DFT results

According to PBEsol+D3(BJ), ordered CuIn$_{0.5}$Al$_{0.5}$S$_{0.5}$Se$_{1.5}$ [P1] has a theoretical bandgap energy of 0.38 eV.

At the TM level, Sr3Ca3As4P2 [P-62m] shows a volume per atom of 27.4 Å³/atom.

According to PBEsol, WNi2 [Immm] has a volume per atom of 12.0 Å³/atom.

According to PET-MAD-S 1.6 (machine-learned potential), Ta2Nb2CN [P3m1] (+2% biaxial strain in the (0001) plane) (remark: without LO-TO splitting) has a highest optical phonon frequency at Γ of 599 cm-1.

According to PBEsol, Al$_6$NiPtRh$_4$ [I4/mmm] has a density of states N(E) averaged over approximately E$_F$ ± 0.4 eV of 0.415 states/eV per atom, a polycrystalline shear modulus in the Voigt-Reuss-Hill approximation of 55.25 GPa, an E$_{Hill}$ of 151.8 GPa, a Γ-point frequency of the computational cell's topmost phonon branch of 376.1 cm-1, a Rh$_2$NiAl$_3$–Rh$_2$PtAl$_3$ mixing energy (P4/mmm endmembers as reference) of -1.994 meV atom⁻¹ and a Poisson's ratio (Voigt–Reuss–Hill average) of 0.374.

At the optPBE-vdW level, Al$_2$Au$_2$MgSr [P$\bar{3}$m1] shows a volume per atom of 22.1 Å³/atom.

According to r2SCAN, La3GeS2 [P-3m1] has a phonon resistivity ρ$_{ph}$ perpendicular to c at T = 300 K of 53.71 μΩ cm, a c-axis resistivity due to electron-phonon scattering at 300 K of 44.61 μΩ cm, an electron-phonon coupling constant λ of 0.407 and a mean free path l$_e$ of conduction electrons at 300 K of 5.235 nm.

In the lab, Cd0.25Zn0.75S (alloy, P63mc) shows a band gap of 3.2 eV (film, optical absorption). At the MS1 level, ordered Cd$_{0.25}$Zn$_{0.75}$S [Amm2] (+0.8% isotropic strain within the (001) plane) shows a theoretical smallest direct gap of 2.137 eV.

According to PET-MAD-S 1.6 (machine-learned potential), B2 ruthenium monoaluminide ([001]–[110] shear strain: +4.5%) (remark: without LO-TO splitting) has a highest optical phonon frequency at Γ of 354 cm-1.

At the SevenNet-0 (machine-learned potential) level, Al$_2$CuRu [Cm] (remark: doubtful: it relaxed to a cell whose proportions differ from the given one's by over 8%) shows a volume per atom of 13.6 Å³/atom.

At the PBEsol level, BaRu$_2$Sn [R$\bar{3}$m] shows an elastic constant C$_{12}$ of 135.7 GPa, an elastic constant C$_{13}$ of 15.99 GPa, an elastic constant C$_{33}$ of 95.50 GPa, an elastic constant C$_{44}$ of 12.38 GPa, a highest spin moment of any atom of 0.369 μ_B and a Poisson's ratio (Voigt–Reuss–Hill average) of 0.348.

At the r2SCAN+D3(BJ) level, Ta2MoCB2 [Pm] shows a density of states N(E) averaged over approximately E$_F$ ± 0.2 eV of 0.320 states/eV per atom.

At the HSE06 level, Ca3GeF2 [Cmcm] shows a theoretical smallest direct gap of 1.445 eV, a polycrystalline shear modulus in the Voigt-Reuss-Hill approximation of 26.71 GPa, an E$_{Hill}$ of 66.81 GPa, a Poisson's ratio (Voigt–Reuss–Hill average) of 0.250, a longitudinal wave velocity of the polycrystalline aggregate of 5.226 km/s and a v$_t$ (polycrystal) of 3.016 km/s.

At the PBE0 level, CdAsO2Cl [P21/m] shows a theoretical smallest direct gap of 4.670 eV.

At the PET-OMat-S (machine-learned potential) level, AgCs$_3$MoO$_8$W [P3m1] shows a lowest zone-center optical phonon frequency (negative if imaginary) of 26.80 cm-1.

At the r2SCAN level, Ca$_2$CuP$_2$Pd [P$\bar{6}$m2] shows a formation enthalpy of -1.06 eV atom⁻¹.

According to PBEsol, BaSrAuGe [R3m] (on the lattice of BaSrCuGe) has an electrical resistivity at 300 K of 74.5 μΩ cm.

According to r2SCAN+D3(BJ), EuGe2-type barium silicide (under 2 GPa pressure) (remark: doubtful) has an avg. Fermi velocity v$_F$ of 5.931 10⁵ m/s.

As measured, unstrained MgO (Fm-3m) has a band gap of 7.8 eV. According to HSE06, h-BN-type magnesium monoxide (+1.5% isotropic strain within the (11$\bar{2}$0) plane) has a theoretical bandgap energy of 4.94 eV.

At the r2SCAN+D3(BJ) level, Ba$_4$ISbTe$_2$ [I4/mmm] shows a hole effective mass m$_h$* harmonically averaged over directions of 0.425 m_0.

According to r2SCAN, In$_2$Rh [P4/mmm] has a density of 8.719 g/cm3, a mean nearest-neighbour distance of 2.744 angstrom, a unit-cell parameter a of 4.592 angstrom, a c-axis length of 3.004 angstrom and a mean bond length between the Rh site and its 10 nearest neighbours of 2.796 angstrom.

According to HSE06, TaNbBi2 [Pmm2] has a theoretical bandgap energy of 0.00 eV.

At the PBEsol level, Heusler AlCo$_2$Ti [Fm$\bar{3}$m] ([110] axis strained by +2%, remaining dimensions unchanged) shows a lowest zone-center optical phonon frequency (negative if imaginary) of 210.7 cm-1.

According to rVV10, Bi$_2$O$_4$Sr$_3$Te$_2$ [R$\bar{3}$m] (remark: without LO-TO splitting) has a highest optical phonon frequency at Γ of 386 cm-1.